Simulation summary

According to rev-vdW-DF2, rhombohedral MgGeTi2O6 [R3] (remark: doubtful) has an electron effective mass of 2.50 electron masses.

According to PBE+D4, monoclinic CdCaCl4 [P2/m] has a lowest optical phonon at the zone centre (negative if imaginary) of 51.61 cm⁻¹.

According to PBEsol, Hf2ZrCN2 [C2] (Imm2 order) has a density of states within about 0.4 eV of the Fermi level of 0.257 states/eV per atom.

At the AM05 level, orthorhombic ZnCdF4 [Cmmm] (uniaxially strained by -3% along [100]) shows an energy relative to the unstrained cell of 4.242 meV/atom and a uniaxial stress, positive in tension of -3.393 GPa.

At the r2SCAN level, a 2D sheet of WSeTe (remark: doubtful) shows an electron affinity of 4.08 eV.

According to PBEsol, orthorhombic NbTaP2 [Imm2] (+1% biaxial strain parallel to (100)) has a lattice constant a of 3.279 Å, a lattice constant b of 3.354 Å, a lattice constant c of 11.41 Å, a density of 8.888 g/cm³, a mean distance to the nearest neighbour of 2.525 Å and a shortest distance from P to its first shell of neighbours of 2.520 Å.

According to PBEsol, a sheet of InS (+1.5% uniaxial strain in its plane, at right angles to a shortest lattice vector) has an ionization energy of 6.36 eV.

At the LDA level, orthorhombic TiOHCl [Pmm2] shows a density of states within about 0.2 eV of the Fermi level of 0.575 states/eV per atom, a mean Fermi velocity of 1.701 10⁵ m/s, a spin polarisation near the Fermi level of -6.62 % and a largest spin moment on one atom of 0.757 μB.

According to WC, a 2D sheet of WSSe (+1.5% in-plane biaxial strain) has a lowest optical phonon at the zone centre (negative if imaginary) of 192.6 cm⁻¹.

According to r2SCAN, monoclinic RhRu3Mo2W2 [Pm] (uniaxially strained by -1.2% along [100]) has a density of states within about 0.2 eV of the Fermi level of 0.753 states/eV per atom, an energy relative to the unstrained cell of 2.250 meV/atom and a uniaxial stress, positive in tension of -3.863 GPa.

According to PBE, tetragonal Sn4Au3InCu4 [P4mm] (+1.6% biaxial strain parallel to (001)) has a volume of 19.9 Å³ per atom.

According to HSE06@PBE, a sheet of AsSbSe3 (remark: doubtful) has an electron affinity of 4.39 eV.

According to PBEsol, TiWN2 [P-3m1] (at 15 GPa) has a lattice constant a of 2.789 Å, a lattice constant c of 5.532 Å, a density of 11.58 g/cm³, a mean distance to the nearest neighbour of 2.108 Å and a mean distance from the W site to its 6 nearest neighbours of 2.152 Å.

According to PET-MAD-S 1.6 (machine-learned potential), PdSe2 [Pa-3] (remark: doubtful: it includes the strain energy of another functional's geometry) has a formation energy of -0.28 eV per atom.

At the PBE level, orthorhombic Sn2Ag5Pd [Pmm2] shows a volume of 18.8 Å³ per atom.

At the PBE+D3 level, Ga5AlAs6 [Cm] shows a formation energy of -0.38 eV per atom.

At the PBE level, orthorhombic Nb2TaCN2 [Imm2] shows a longest distance from N to its first shell of neighbours of 2.330 Å.

According to PBEsol, trigonal SiGe15 [P3m1] (+1% biaxial strain parallel to (0001)) has a lattice constant a of 4.044 Å, a lattice constant c of 26.12 Å, a density of 5.016 g/cm³, a mean distance to the nearest neighbour of 2.458 Å, a shortest distance from Si to its first shell of neighbours of 2.429 Å and a longest distance from Si to its first shell of neighbours of 2.454 Å.

According to GLLB-SC, ScGaN2 [P3m1] (+3% biaxial strain in the (11-20) plane) has an electron effective mass of 0.22 electron masses.

At the PBE level, monoclinic NaOH [P21/m] (-3% uniaxial strain along [100]) (remark: doubtful) shows a lowest optical phonon at the zone centre (negative if imaginary) of -102.3 cm⁻¹.

According to rSCAN, alpha-quartz GeO2 (remark: doubtful: it includes the strain energy of another functional's geometry) has an energy relative to the C2/c structure of -46.53 meV/atom.

At the r2SCAN level, Rb2CdSe2O6 [R-3m] shows a formation energy of -1.44 eV per atom.

At the r2SCAN level, 4H-SiC [P63mc] (+2.4% biaxial strain in the (0001) plane) shows a volume of 10.9 Å³ per atom. When unstrained SiC (R3m) is measured, the volume is 10.33 Å³/atom (diffraction).

According to PBEsol, orthorhombic InYSc2N4 [Pmm2] (remark: without LO-TO splitting) has a highest zone-center phonon of 591 cm⁻¹.

At the PBE+D3(BJ) level, monoclinic TaGaAs2Br2 [Pm] shows a formation energy of -0.40 eV per atom.

According to PBEsol, Li2ThN2 [P-3] (at 6 GPa) has a calculated smallest direct gap of 2.263 eV.

According to MS2, HfZrSi2O8 [I-4m2] (remark: doubtful: it includes the strain energy of another functional's geometry) has a formation energy of -3.34 eV per atom.

According to GFN1-xTB (tight binding), Si2CGe [P3m1] (-3.6% uniaxial strain along [0001]) has a volume of 16.3 Å³ per atom.

According to LDA, CoNiSi4 [C2/m] (+2% biaxial strain in the (001) plane) has a longest distance from Co to its first shell of neighbours of 2.323 Å and a strain normal to the (001) plane of -1.869 %.

At the r2SCAN level, rock salt ZrN shows a bulk modulus of 265 GPa. In the lab, it shows a bulk modulus of 216 GPa (single crystal, from measured single-crystal elastic constants).

At the PET-OMat-S (machine-learned potential) level, Ta4WN5 [P-6m2] shows a volume of 10.9 Å³ per atom.

According to EAM (force field), Fe7Pd [Im-3m] has a bulk modulus of 176 GPa.